Simulation summary

PBE run on MoRu3 (space group P63/mmc), (0001) surface, 12.9 Å film finished: work function = 4.64 eV
PBE run on MnP-type NiSi (space group Pnma), (100) surface, 7.8 Å film finished: work function = 4.82 eV [measured: NiSi (Pnma): work function 4.82 eV]
r2SCAN run on (100)-oriented orthorhombic Pt2GeSi surface (space group Pmma), 4.9-Å-thick slab finished: work function = 4.82 eV
LDA run on hexagonal NbSe2 (niobium diselenide) (space group P6_3/mmc), 2D form, 4 layers thick finished: work function = 5.86 eV [measured: NbSe2 (P63/mmc): work function 5.9 eV]
PBEsol run on (001)-oriented tetragonal vanadium chromium oxide VCr2O6 surface (space group P4_2/mnm), 4.3-Å-thick slab finished: work function = 4.60 eV
LDA run on MoSTe (space group R3m), sheet, 4 layers (remark: doubtful) finished: work function = 6.11 eV
rev-vdW-DF2 run on (110)-oriented orthorhombic cesium palladium platinum selenide Cs2PdPt2Se4 surface (space group Fmmm), 8.6-Å-thick slab finished: work function = 4.33 eV
r2SCAN run on orthorhombic TiSi (titanium monosilicide) (space group Cmmm), (010) slab, 6.2-Å-thick slab finished: work function = 3.53 eV
PBEsol run on NiCu3 (space group R-3m), (11-20) surface, 5.0 Å film finished: work function = 4.52 eV
LDA run on (110)-oriented tetragonal manganese cadmium silicide Mn2CdSi surface (space group P4/mmm), 5.8-Å-thick slab finished: work function = 4.46 eV
PBE+SOC run on (110)-oriented body-centered tetragonal tin surface (space group I4/mmm), 10.3-Å-thick slab finished: work function = 3.89 eV [measured: Sn (β, tetragonal, I41/amd): work function 4.38 eV (photoelectric)]
PBE run on (101)-oriented tetragonal intermetallic PdPb2 surface (space group I4/mcm), 9.1-Å-thick slab finished: work function = 3.92 eV
r2SCAN run on Pd2AgSn2 (space group P3m1), (11-20) surface, 4.4 Å film finished: work function = 4.62 eV
PBE run on (110)-oriented tetragonal tungsten molybdenum nitride WMoN surface (space group I4_1md), 7.5-Å-thick slab finished: work function = 4.28 eV
RPBE run on (100)-oriented tetragonal palladium nickel germanide PdNiGe surface (space group P4/nmm), 7.3-Å-thick slab finished: work function = 4.23 eV
PBEsol run on VSe2 (vanadium diselenide), As atom occupying a Se lattice site in a sheet, dopant: As, 7.14% (remark: doubtful) finished: work function = 5.17 eV
PBE run on Ru5Ni (space group Pmn21), (100) surface, 8.1 Å film finished: work function = 4.48 eV
r2SCAN run on intermetallic CoFe, film, in (110) orientation,, ≈10 Å thick, Fe → Ti substitution at the outermost Fe sites (remark: doubtful) finished: work function = 4.34 eV
LDA run on TiSe (space group Pnma), (001) surface, 9.3 Å film finished: work function = 4.18 eV
r2SCAN run on (110)-oriented orthorhombic intermetallic CoNiCu surface (space group Imm2), 10.1-Å-thick slab finished: work function = 4.89 eV
PBEsol run on (10-10)-oriented trigonal intermetallic MnFe2 surface (space group P-3m1), 6.8-Å-thick slab finished: work function = 4.18 eV
PBEsol run on In2PSb (space group R-3m), (11-20) surface, 5.9 Å film finished: work function = 4.16 eV
RPBE run on (010)-oriented orthorhombic tantalum niobium oxide TaNb3O8 surface (space group Cmmm), 7.0-Å-thick slab finished: work function = 3.81 eV
r2SCAN run on intermetallic PtCu, film, in (11-20) orientation,, around 10 Å thick, {110} surface in the parent cubic setting, substitutional Ag on the outermost Cu sites finished: work function = 4.60 eV
PBE+D3(BJ) run on hexagonal NbS2 (niobium disulfide) (space group P6_3/mmc), 2D form, 4 layers thick finished: work function = 6.11 eV
PBEsol run on (010)-oriented orthorhombic tungsten hafnium oxide WHfO4 surface (space group Pmmm), 10.3-Å-thick slab finished: work function = 5.46 eV
PBE run on intermetallic MgCuAl2, film, in (001) orientation,, thickness t ≈ 7 Å finished: work function = 3.90 eV
LDA run on Ni3Al4 (space group C2/m), (001) surface, 13.6 Å film finished: work function = 4.60 eV
LDA run on NiSb2 (space group Pnnm), (010) surface, 15.9 Å film finished: work function = 4.63 eV
r2SCAN run on NbCo2Al (space group P4/mmm), (110) surface, 3.9 Å film finished: work function = 4.20 eV
LDA run on intermetallic TaW, film, in (100) orientation,, ≈8 Å thick, Ta → Nb substitution at the outermost Ta sites finished: work function = 3.52 eV
PBE run on (010)-oriented orthorhombic iron nickel boride FeNi3B4 surface (space group Amm2), 7.1-Å-thick slab finished: work function = 4.70 eV